With HISS, we obtain for a (001) surface slab of TaV$_5$W$_6$ (~13 Å thick ({110} of the parent cubic lattice)) a calculated bandgap energy of 0.00 eV.

With HSE06, we obtain for a Cu-on-Ir substitution (6-fold site) in cubic Mn$_4$Ir$_7$Ge$_6$ in Im-3m, No. 229 (sublattice concentration 1/14) (remark: not the ground state) an electronic DOS in a window of about ±0.4 eV centered on the Fermi energy of 0.219 states/eV per atom, a spin polarisation in the vicinity of the Fermi level of 35.92 %, a total spin moment m$_s$ of the cell of 39.77 μB and a maximum local spin moment of 4.483 μB.

Calculations on hexagonal ZrAuIn(11-20) in P6$_3$mc, No. 186 (thickness t = 4.6 Å) with r2SCAN+SOC (remark: doubtful: it includes the strain energy of another functional's geometry) yield an E$_{surf}$ of 1.34 J/m2.

Calculations on hexagonal ScIrGa(10-10) in P-62m, No. 189 (thickness t = 18.2 Å) with PBEsol yield an electronic DOS in a window of about ±0.2 eV centered on the Fermi energy of 0.645 states/eV per atom.

With HSE06, we obtain for a neutral vacancy on the Sb sublattice in cubic AuAgSb in F-43m, No. 216 (24-atom supercell, elemental reference states) (remark: doubtful: it includes the strain energy of another functional's geometry) a defect formation energy of 1.66 eV.

Calculations on orthorhombic Pd$_{14}$ZnAs in Amm2, No. 38 with r²SCAN yield an a-axis length of 8.921 Å, a lattice constant b of 5.788 Å and a c lattice constant of 9.236 Å.

With LDA, we obtain for neutral antisite P on the As sublattice in tetragonal CaNi$_4$AsP$_2$ in P4/mmm, No. 123 (32 atoms per supercell) an electronic DOS in a window of about ±0.4 eV centered on the Fermi energy of 0.645 states/eV per atom.

Calculations on rhombohedral Sr$_2$Ir$_3$Rh in R-3m, No. 166 with PBEsol+DMFT yield a max. long-lived d moment (PM state) of 0.097 μB, a highest instantaneous on-site magnetic moment of the d electrons of 1.157 μB and a m*/m$_{band}$ of 1.043.

With PBEsol, we obtain for a Na-on-Ag substitution in φ-AgIn$_2$ (Na doping level: 25%) an a-axis length of 6.927 Å, a c lattice constant of 5.696 Å, an average bond length at the dopant site (10 nearest neighbors) of 3.049 Å and a volumetric strain based on volume per atom of 4.538 %.

With r²SCAN, we obtain for the (100) surface of Rb2PdSe2 in Immm (7.6 Å film) an ionization energy of 2.84 eV.

With HSE12s, we obtain for rhombohedral Ni$_3$Fe(11-20) in R-3m, No. 166 (thickness t = 4.9 Å) an electronic DOS in a window of about ±0.2 eV centered on the Fermi energy of 0.255 states/eV per atom, a spin polarisation in the vicinity of the Fermi level of 1.87 % and a maximum local spin moment of 3.400 μB.

With r²SCAN, we obtain for substitutional molybdenum on the chromium site in trigonal SrMnCr2O8 in P-3 (1 in 6) (remark: not the ground state) a calculated largest energy gap near the Fermi level of 1.156 eV and a calculated E$_{gap}$ (HOMO-LUMO) of 1.156 eV.

With r²SCAN, we obtain for hexagonal Ca$_3$InN$_3$(0001) in P6$_3$/m, No. 176 (thickness t = 5.0 Å) an ionization energy of 4.08 eV.

Calculations on Cd substituting for Na (site 2 of 2) in Na2LiScCl6 in R3 (1 in 6) with vdW-DF-cx (remark: doubtful: it includes the strain energy of another functional's geometry) yield a substitution energy E$_{sub}$ of 3.35 eV.

With r²SCAN, we obtain for tetragonal V$_3$Ru$_2$(110) in P4/mmm, No. 123 (thickness t = 6.3 Å) an E$_{surf}$ of 2.79 J/m2.

With r²SCAN, we obtain for a Ti-on-vanadium substitution in tetragonal Nb$_2$VO$_6$ in P4$_2$/mnm, No. 136 (sublattice concentration 1/4) (remark: not the ground state) an electronic DOS in a window of about ±0.4 eV centered on the Fermi energy of 0.321 states/eV per atom, a spin polarisation in the vicinity of the Fermi level of 50.06 %, a total spin moment m$_s$ of the cell of 10.98 μB and a maximum local spin moment of 2.040 μB.

Calculations on a neutral K interstitial in CsKCdSn in Amm2 (32-atom cell, from the pure elements) with r²SCAN yield a defect formation energy of 0.73 eV.

With r²SCAN, we obtain for a Cu-on-Fe substitution in cubic Co$_2$FeAl in Fm-3m, No. 225 (sublattice concentration 1/8) an a-axis length of 5.666 Å, an average bond length at the dopant site (8 nearest neighbors) of 2.446 Å and a volumetric strain based on volume per atom of 0.383 %.

Calculations on hexagonal YCuIn in P-62m, No. 189 with SG4 (remark: doubtful) yield an electronic DOS in a window of about ±0.2 eV centered on the Fermi energy of 0.466 states/eV per atom.

With PBEsol, we obtain for tetragonal CrCoPt$_2$ in P4/mmm, No. 123 (remark: doubtful) an elastic stiffness constant C$_{13}$ of 170.4 GPa, an elastic stiffness constant C$_{33}$ of 384.6 GPa, an elastic stiffness constant C$_{44}$ of 171.9 GPa, a maximum local spin moment of 2.579 μB, a Poisson's ratio (Voigt–Reuss–Hill average) of 0.250 and an aggregate compressional wave velocity V$_P$ of 5.248 km s⁻¹.

With r2SCAN+SOC, we obtain for monoclinic Ga$_8$Al$_3$(100) in C2/m, No. 12 (thickness t = 12.8 Å) (remark: doubtful) an electronic DOS in a window of about ±0.2 eV centered on the Fermi energy of 0.322 states/eV per atom.

Calculations on a N-on-O substitution in tetragonal La$_2$O in P4/mmm, No. 123 (sublattice concentration 1/8) with r²SCAN yield a substitution energy E$_{sub}$ of 3.04 eV.

With r²SCAN, we obtain for a (100) slab of monoclinic BaTiO$_3$ (barium metatitanate) in C2/m, No. 12 (thickness t = 12.9 Å) an E$_{vac}$ − E$_{CBM}$ of 1.49 eV. As measured, BaTiO3 (P4mm) has an electron affinity of 3.82 eV.

With r2SCAN+rVV10, we obtain for the (11-20) surface of LaAuCu2 in R3m (4.3 Å film) (remark: doubtful: it includes the strain energy of another functional's geometry) an E$_{surf}$ of 1.34 J/m2.

With mBJ, we obtain for monoclinic Lu$_3$ScH$_4$O$_4$Se$_4$ in Cm, No. 8 an electron effective mass m* of 1.88 m_e.

Calculations on monoclinic CaNb$_3$O$_8$ in Cm, No. 8 with r²SCAN yield an electronic DOS in a window of about ±0.4 eV centered on the Fermi energy of 0.255 states/eV per atom.

With PET-MAD-S 1.6+D3(BJ) (machine-learned potential), we obtain for the (010) surface of Rb2LiAs in Cmcm (16.4 Å film) an E$_{surf}$ of 0.59 J/m2.

With HSE06, we obtain for a S-on-As substitution (site 1 of 2) in monoclinic In$_3$PAsSb in Pm, No. 6 (sublattice concentration 1/4) (remark: doubtful: it includes the strain energy of another functional's geometry) a substitution energy E$_{sub}$ of 0.30 eV.

Calculations on trigonal Ba$_2$SrFe$_2$PbO$_9$ in P-3m1, No. 164 with TM yield a net magnetization of 0.53 μB/atom.

With PBEsol, we obtain for orthorhombic Pb$_4$Sn$_2$S$_2$TeSe$_3$ in Amm2, No. 38 (remark: doubtful: the cell and its end members may not have kept one structure) a formation energy referenced to the I4/mmm phases of Pb$_2$SnSSe$_2$ and Pb$_2$SnSTe$_2$ of 12.14 meV/atom.

Calculations on tetragonal TiSiC$_2$(100) in P-4m2, No. 115 (thickness t = 11.1 Å) with MS-PBEl (remark: doubtful: it includes the strain energy of another functional's geometry) yield an E$_{surf}$ of 1.96 J/m2.

Calculations on a neutral Ta vacancy in LaTaN2O in Pmc21 (40-atom cell) with PBE0 (remark: doubtful: the moment doesn't fit the electron count, so bands are partly filled on this k-mesh) yield a calculated largest energy gap near the Fermi level of 0.509 eV, a calculated E$_{gap}$ (HOMO-LUMO) of 0.000 eV, a total spin moment m$_s$ of the cell of 4 μB and a maximum local spin moment of 1.038 μB. Experiment gives undoped LaTaN2O (monoclinic perovskite, C2/m) a band gap of 1.95 eV (powder, UV-vis diffuse reflectance).